Simulation summary

TaNb3C2 (space group Pmn21)
functional: DFT (PBEsol)
bulk modulus B: 250 GPa

intermetallic RuPtNi₂Al₄ (space group P4mm)
functional: SevenNet-l3i5 (machine-learned potential)
bulk modulus B: 173 GPa

intermetallic Pd₃Ni₇ (space group C2/m)
functional: PET-OMat-S (machine-learned potential)
bulk modulus B: 189 GPa

indium gallium nitride In₃GaN₄ (space group I4̄2m)
functional: DFT (PBEsol)
bulk modulus B: 146 GPa

FrCs₃H₄O₄ (space group P1)
functional: PET-MAD-S 1.6 (machine-learned potential)
bulk modulus B: 21 GPa

HfTiSiGe (space group P2₁/m)
functional: MACE-MPA-0 (machine-learned potential)
bulk modulus B: 148 GPa

tetragonal potassium azide
functional: r2SCAN meta-GGA
bulk modulus B: 25 GPa
lab value: bulk modulus 18.6 GPa (powder, X-ray equation of state)

Ba2SrSnO (space group P4/mmm)
functional: DFT (PBEsol)
bulk modulus B: 43 GPa

Sc4Ta2B3C (space group P1)
functional: PET-OMat-S (machine-learned potential)
bulk modulus B: 103 GPa

Ca2IrO4 (space group Cmmm)
functional: SevenNet-0 (machine-learned potential)
bulk modulus B: 93 GPa

intermetallic W₂IrRh₃Al₂ (space group I4mm)
functional: r2SCAN meta-GGA
bulk modulus B: 272 GPa

intermetallic Ag₈Cu (space group P1̄)
functional: EAM (force field)
bulk modulus B: 107 GPa

HgGaTeI (space group P3m1)
functional: MACE-MPA-0+D3(BJ) (machine-learned potential)
bulk modulus B: 27 GPa

intermetallic Sr₂Ag₂In (space group C2/c)
functional: DFT (PBEsol)
bulk modulus B: 41 GPa

zirconium tantalum carbide ZrTa₄C₅ (space group I4/mmm)
functional: PET-OMAD-S (machine-learned potential)
bulk modulus B: 287 GPa

VHfTaO6 (space group P42nm)
functional: CHGNet 0.3.0 (machine-learned potential)
bulk modulus B: 195 GPa